Crystal; Space group; Case; Theory; Remark; Result; experiment
Y2GaAlO6; P-6m2; -; mBJ; -; electron band mass 0.59 mₑ; -
hafnium zirconate; P4/mmm; -; PET-OMat-S (machine-learned potential); -; cell volume per atom 11 Å³/atom; -
Hf2Pt2Se3S5; -; free-standing 2D crystal, isotropic in-plane strain of +3%; DFT-PBEsol; -; E_vac − E_VBM 5.9 eV; -
Ba3ZrTi2O9; P4mm; +1% uniaxial strain along [001]; rigid-ion Morse (force field); doubtful; "E_strain 0.864 meV per atom; tension-positive uniaxial stress 2.024 GPa"; -
Zn3S2Se; P3m1; pressurized to 3 GPa; SevenNet-0 (machine-learned potential); -; cell volume per atom 20 Å³/atom; -
Al3PAs2; P3m1; -; RPBE; -; "polycrystalline transverse sound velocity 3.649 km/s; ΘD (elastic) 423.1 K"; -
MoPt; P-3m1; -; DFT-PBEsol; -; ΔEf 0.1 eV/atom; -
Zr4Al2CN; P-3m1; +2.4% biaxial strain in the (0001) plane, other dimensions held; optB88-vdW; -; electronic density of states near the Fermi level (within about 0.2 eV) 0.339 states/eV per atom; -
Mn12Ni9Tl2P6; Fm-3m; -; DFT-PBE; -; cell volume per atom 12 Å³/atom; -
Sn4S5Se3; Cm; (001) plane strained biaxially by -1.5%, remaining dimensions unchanged; DFT-PBEsol; -; calculated band gap 0.4 eV; unstrained SnS1.25Se0.75 (alloy, P-3m1): optical gap 1.71 eV (300 K, piezoreflectance)
cubic ReO3; Pm-3m; started as Im-3; DFT-PBEsol; -; "crystallographic density Dx 7.416 g/cm^3; average nearest-neighbour interatomic distance 1.872 Å; length of lattice vector a 3.743 Å; shortest Re nearest-neighbor distance 1.872 Å"; density 7.4 g/cm³, a = 3.748 Å (cubic ReO3 type, X-ray diffraction)
cubic RbCdF3; Pm-3m; -; DFT-r2SCAN; -; B0 66 GPa; bulk modulus 61.4 GPa (adiabatic)
NbReS4; P-6m2; -; rev-vdW-DF2; -; "length of lattice vector a 3.280 Å; unit cell dimension c 11.80 Å; crystallographic density Dx 6.154 g/cm^3; average nearest-neighbour interatomic distance 2.436 Å"; -
BeZnS2; P3m1; -; GW (G0W0 from PBE); -; calculated band gap 4.4 eV; -
InBi; F-43m; -; MACE-MPA-0 (machine-learned potential); -; E − E(Immm) 6.48 meV per atom; -
Ta3Nb2N5; Amm2; -; DFT-r2SCAN; -; electronic density of states near the Fermi level (within about 0.2 eV) 0.036 states/eV per atom; -